When CaPtIn5 (P4/mmm) is calculated with PET-OMat-S (machine-learned potential), the volume is 24.5 Å³ per atom. We ran PET-OMAD-S (machine-learned potential) on Zr2Nb2C3 (R3m) and found that its volume is 13.3 Å³ per atom. We ran r2SCAN on BaSrSbF (P4/nmm) and found that its volume is 32.1 Å³ per atom. When WNb3S8 (C2/m) is calculated with GFN1-xTB (tight binding), the volume is 15.5 Å³ per atom. We ran r2SCAN+D3(BJ) on GeSiC2 (P-6m2) (-0.5% uniaxial strain along [11-20]) and found that its volume is 14.9 Å³ per atom. When Mg4Pt3AuAl2 (C2) is calculated with HISS, the volume is 17.7 Å³ per atom. When Cr3MnW2 (Amm2) is calculated with MACE-MPA-0 (machine-learned potential), the volume is 13.3 Å³ per atom. We ran WC on Al2O3 (R3m) (-1.5% biaxial strain in the (0001) plane) and found that its volume is 9.0 Å³ per atom. Measurements on unstrained Al2O3 (R-3c) find a volume of 8.53 Å³/atom (diffraction). When CaSrRa2Br8 (C2/m) (+3% uniaxial strain along [010]) is calculated with PET-MAD-S 1.6 (machine-learned potential), the volume is 36.7 Å³ per atom. When hexagonal SnPt (+1.6% biaxial strain in the (11-20) plane) is calculated with WC, the volume is 20.6 Å³ per atom. Experimentally, unstrained SnPt (P63/mmc) has a volume of 19.91 Å³/atom (diffraction). We ran HSE06 on AgY2Cd (P4/mmm) (+2.4% biaxial strain in the (001) plane) and found that its volume is 26.1 Å³ per atom. We ran r2SCAN on TaGa2Co (F222) and found that its volume is 14.2 Å³ per atom. We ran HSE06+D3(BJ) on HfSSe (P3m1) (-1% biaxial strain in the (0001) plane) and found that its volume is 22.1 Å³ per atom. We ran r2SCAN+rVV10 on AlFe3V2 (P4/mmm) and found that its volume is 11.5 Å³ per atom. When BiPbO2F (P21/m) is calculated with PBEsol, the volume is 18.1 Å³ per atom. We ran SG4 on MgCd4S4Se (R3m) and found that its volume is 25.0 Å³ per atom. We ran r2SCAN on BiMgS2Br (C2/m) and found that its volume is 24.1 Å³ per atom. We ran LDA on InCuNi2 (Pmmm) and found that its volume is 12.4 Å³ per atom. When orthorhombic Sb2Se3 is calculated with HSE06+D3, the volume is 27.6 Å³ per atom. Experiment gives Sb2Se3 (Pnma) a volume of 27.09 Å³/atom (diffraction). When VO2(R) is calculated with BEEF-vdW, the volume is 10.1 Å³ per atom. As measured, it has a volume of 9.77 Å³/atom (diffraction). When Au2Cs4HCl (P2/m) is calculated with PET-OMat-S (machine-learned potential), the volume is 45.4 Å³ per atom. When ZnLiSbO4 (I-4) is calculated with AM05, the volume is 14.3 Å³ per atom. We ran r2SCAN on monoclinic TaBiBa2O6 (+1% biaxial strain in the (100) plane) and found that its volume is 16.0 Å³ per atom. We ran r2SCAN on Sr2AgAuNi2Si4 (C222) and found that its volume is 18.2 Å³ per atom. When InPdPtZr (F-43m) is calculated with SevenNet-0 (machine-learned potential), the volume is 18.4 Å³ per atom. We ran r2SCAN+D3(BJ)-ATM on Ga4B3As7 (R3m) and found that its volume is 18.6 Å³ per atom. When RhPt2Sn2 (P-3m1) is calculated with r2SCAN, the volume is 19.1 Å³ per atom. We ran PBEsol on CdLi2I4 (Cmmm) and found that its volume is 30.0 Å³ per atom. We ran r2SCAN on Al2BiLaO6 (R3) and found that its volume is 11.0 Å³ per atom. When Ge2In2S5 (P-3m1) is calculated with r2SCAN+rVV10, the volume is 22.0 Å³ per atom. We ran r2SCAN on Li2SiN2 (I4/mmm) and found that its volume is 14.0 Å³ per atom. We ran MACE-MPA-0 (machine-learned potential) on Nb2LiKO6 (R3m) and found that its volume is 13.4 Å³ per atom.